DFT results

LDA run on Ti2Cd [I4/mmm] finished: volume per atom = 17 Å3/atom [experimental value: volume = 18.36 Å³/atom (diffraction)]
MS2 run on half-Heusler titanium nickel stannide [#216], at 2.5 GPa finished: computed VBM–CBM gap = 0.4 eV
PBEsol run on tetragonal lead(II) titanate [#99], +2.4% biaxial strain in the (001) plane (remark: doubtful) finished: mean in-plane stress (negative in compression) = 4.126 GPa
PET-OMAD-S (machine-learned potential) run on tetragonal Ga4As3Sb [#121] finished: modulus of rigidity (Hill average) = 36.83 GPa, VRH-averaged elastic modulus E = 91.62 GPa, C11 = 92.90 GPa, C12 = 42.38 GPa, C13 = 43.19 GPa, C33 = 92.99 GPa
rigid-ion Morse (force field) run on zinc aluminate spinel, +2.4% uniaxial strain along [001], other dimensions held finished: strain energy = 4.737 meV atom⁻¹, uniaxial stress (tension positive) = 6.657 GPa
PBEsol run on wurtzite cadmium monosulfide [#186], +1% biaxial strain in the (0001) plane (remark: without LO-TO splitting) finished: ω_max(Γ) = 292 1/cm [experimental value: CdS (F-43m): highest zone-centre phonon = 246 cm⁻¹ (film, 4.1 nm, 100 K, in situ resonant Raman)]
PBEsol run on zinc-blende GaP [F-43m] finished: highest zone-center phonon frequency of the computed cell = 359.4 1/cm, Poisson's ratio from the Hill-averaged bulk and shear moduli = 0.240, longitudinal wave velocity of the polycrystalline aggregate = 6.114 km/s, speed of sound (shear waves, polycrystal) = 3.574 km/s, Debye temperature (elastic) = 434.1 K [experimental value: Poisson's ratio = 0.31 (single crystal), longitudinal speed of sound = 6.33 km/s, transverse speed of sound = 3.75 km/s, Debye temperature = 446 K (300 K)]
PBEsol run on rock-salt sodium bromide [#225], at 2 GPa finished: conduction-band effective mass = 0.30 m_0
PET-OMAD-S (machine-learned potential) run on tetragonal calcium dicarbide [#139], +2.4% biaxial strain in the (100) plane, other dimensions held finished: lowest zone-centre optic mode frequency (negative when imaginary) = 210.1 1/cm
PBEsol run on tetragonal In2GaP3 [#119] finished: bulk modulus B = 72 GPa
AM05+U run on zinc monoselenide finished: reciprocal of the direction-averaged inverse hole effective mass = 0.286 m_0 [experimental value: hole mass = 0.6 m_e (zincblende, 300 K)]
PBE run on TiP-type zirconium monoarsenide [#194], +3.6% biaxial strain in the (0001) plane, other dimensions held finished: density of electronic states g(E) within roughly 0.2 eV on either side of the Fermi level = 0.359 states/eV per atom